Computed values

Calculations on cubic TiBa₄As₄ (space group P4̄3n) with r2SCAN+rVV10 yield an atomic volume of 33.8 Å3/atom. In the lab, it shows a volume of 33.94 Å³/atom (diffraction).
Calculations on the tetragonal Mg₁₁Ba(301) surface (space group I4₁/amd) with r²SCAN yield a γ_surf of 0.79 J m-2.
Calculations on Au(SO2)(AsF6) (space group P21/c) with HSE yield a calculated electronic band gap of 2.82 eV.
Calculations on cubic ordered Hg₀.₂₅Cd₀.₇₅Te (space group P4̄3m) with HSE yield a calculated min. direct gap of 1.12 eV and a calculated band gap with SOC of 0.82 eV. When Hg0.25Cd0.75Te (alloy, F-43m) is measured, the optical gap is 1.15 eV (film, electrodeposited as x = 0.72, annealed at 300 C with Hg loss, optical absorption) and the optical gap is 1.03 eV (film, electrodeposited, annealed at 300 C, optical absorption).
With r2SCAN+rVV10, we obtain for orthorhombic SnZrO₄ (space group Cmmm) a calculated electronic band gap of 2.86 eV.
Calculations on forsterite (dimagnesium silicate) (space group Pnma) with GGA-PBEsol yield an enthalpy of formation of -2.89 eV/atom. When Mg2SiO4 (Pnma) is measured, the formation enthalpy is -2174 kJ/mol (298 K).
With the study of a defect (r2SCAN, along one configuration coordinate), we obtain for Ce on Ta's site in M'-YTaO4 (space group P2/c) a full width at half height of the defect luminescence band at room temperature of 0.47 eV and a Huang-Rhys factor of the defect of 8.1.
With r²SCAN, we obtain for the hexagonal Ir₃Ru₃Ce₂B₄(213̄1) surface (space group P6/mmm) a γ_surf of 2.44 J m-2.
With r²SCAN, we obtain for the (10-11) surface of BaCuSb (space group P63/mmc) a γ_surf of 0.66 J m-2.
Calculations on interstitial Cl in Zr3TiO8 (space group I-42m) with the study of a defect (r2SCAN, against HSE06's band edges) yield a ΔHf of the defect at EF = E_VBM + Eg/2 in its most favorable growth limit of 5.71 eV and a midgap interstitial formation energy E_form relative to the elemental phase of 4.51 eV.
With r²SCAN, we obtain for tetragonal IrNi₃Y₂Ge₄ (space group P4mm) an enthalpy of formation of -0.71 eV/atom.
With r²SCAN, we obtain for monoclinic Dy₅AsS₅ (space group C2/m) a density of 6.74 g cm⁻³, a decomposition energy ΔEd (compound minus competing phases) of 2 meV/atom and a Fermi-level density of states of 0.25 per eV per atom.
With r²SCAN, we obtain for tetragonal Mn₂CaSr₃O₈ (space group P4mm) a magnetic moment of 0.00 Bohr magnetons per atom.
With r2SCAN+U, we obtain for orthorhombic MgCaGeO₄ (space group Pnma) a shear modulus of elasticity of 55 GPa and a Young's modulus of 139 GPa.
With OFR2, we obtain for tetragonal Pd₈Ta (space group I4/mmm) an atomic volume of 14.8 Å3/atom.
Calculations on the hexagonal perovskite Ta₄Ba₅O₁₅(0001) surface with band alignment in G0W0 (on r2SCAN's bands) yield an ionisation potential of the most stable crystal face from one-shot GW of 6.22 eV and an electron affinity χ of the lowest-energy surface from G_0W_0 of 1.15 eV.
With HSE, we obtain for monoclinic Sr₂PtO₈H₈ (space group P2₁/c) a calculated min. direct gap of 4.72 eV, a calculated band gap with SOC of 4.67 eV, a density of 4.59 g cm⁻³ and a decomposition energy ΔEd (compound minus competing phases) of -10 meV/atom.
Calculations on a neutral N-site vacancy (V_N) in hexagonal antiperovskite Ba₃SbN with r2SCAN+rVV10 yield a change in net spin moment caused by a single vacancy of 0.00 μ_B.
With r2SCAN+rVV10, we obtain for tetragonal Ga₂Hg₅Se₈ (space group I4̄m2) a calculated electronic band gap of 0.41 eV.
With RPBE, we obtain for trigonal Cd₂Li₇ (space group P3̄m1) an oxygen adsorption energy calculated with the RPBE functional of -2.52 eV and an E_ads of CO (RPBE) of -0.82 eV.
Calculations on Sr5Cu2O8 (space group I4/mmm) with r2SCAN+rVV10 yield an enthalpy of formation of -2.33 eV/atom.
With DFT-LDA, we obtain for the (111) surface of Ni2NbSn (space group Fm-3m) (no spin) a γ_surf of 1.64 J m-2.
With r2SCAN+rVV10, we obtain for hexagonal Bi₂Zr₃Te (space group P6₃/mmc) a magnetic moment of 0.00 Bohr magnetons per atom.
Calculations on the hexagonal Ni₃Zr₂Si(213̄0) surface (space group P6₃/mmc) (without spin polarization) with r²SCAN yield a γ_surf of 2.22 J m-2.